First-principles data

With AM05, we obtain for theta-Al2O3 (C2/m) (+3% shear strain between [010] and [100]) a harmonic average of the effective mass of holes over crystal directions of 3.810 m_0, a strain energy of 3.063 meV atom⁻¹ and a shear stress component of 3.446 GPa. With DFT (PBEsol), we obtain for Mn3NiN (Pm-3m) (-1.5% uniaxial strain along [001]) a cell volume per atom of 10.3 Å³/atom. Experiment gives unstrained Mn3NiN (Pm-3m) a volume of 11.74 Å³/atom (diffraction). Calculations on TiZr₂VSi₄ (Pmm2) with DFT (PBE) yield a formation enthalpy of -0.44 eV/atom. With DFT (r2SCAN), we obtain for Ca₂InCrO₅ (Ima2) a maximum local spin moment of 2.800 Bohr magnetons. With PBE+D3(BJ), we obtain for ZrCl4 (P2/c) a cell volume per atom of 27.2 Å³/atom. In the lab, ZrCl4 (P2/c) shows a volume of 27.82 Å³/atom (diffraction). Calculations on WMoS₂Se₂ (P3m1) with rev-vdW-DF2 yield a cell volume per atom of 19.1 Å³/atom. With DFT (PBEsol), we obtain for BaZrPb₂Se₇ (Imma) (at 3 GPa) a cell volume per atom of 28.2 Å³/atom. With rSCAN, we obtain for Nb₃Mo₃PtAl (Pmm2) (-3% uniaxial strain along [100], other dimensions held) a density of electronic states g(E) within roughly 0.2 eV on either side of the Fermi level of 1.047 states/eV per atom. Calculations on Sr₃ZrSn₂O₉ (Cmmm) with DFT (PBE) yield an average electron effective mass of 0.31 m_0. With MACE-MPA-0 (machine-learned potential), we obtain for TaNbW₂ (P2/m) (+2% biaxial strain in the (001) plane) a strain energy of 13.89 meV atom⁻¹ and an average in-plane stress (tensile positive) of 6.526 GPa. With DFT-LDA, we obtain for rutile MgF2 (P42/mnm) (+1% biaxial strain in the (001) plane) a cell volume per atom of 10.9 Å³/atom. Experimentally, unstrained MgF2 (P42/mnm) has a volume of 10.88 Å³/atom (diffraction). Calculations on Pb₂Hf₂N₃F₃ (Pmmm) (at 8 GPa) with PET-OMat-S (machine-learned potential) yield a cell volume per atom of 14.3 Å³/atom. With DFT (r2SCAN), we obtain for Hf₃TiN₂ (Amm2) a density of electronic states g(E) within roughly 0.2 eV on either side of the Fermi level of 0.406 states/eV per atom. Calculations on Cs2Pb2ClBr5 (Fmm2) (-2.4% biaxial strain in the (010) plane) with DFT-LDA yield a harmonic average of the effective mass of holes over crystal directions of 0.220 m_0, a strain energy of 6.805 meV atom⁻¹ and an average in-plane stress (tensile positive) of -1.345 GPa. Calculations on yttrium orthoaluminate (R32) with DFT (PBEsol) yield a formation enthalpy of -3.22 eV/atom. When YAlO3 (perovskite, Pnma) is measured, the formation enthalpy is -1813.4 kJ/mol (298 K). Calculations on Ba₂HfPbO₆ (I4/m) with optB88-vdW yield a formation enthalpy of -2.87 eV/atom.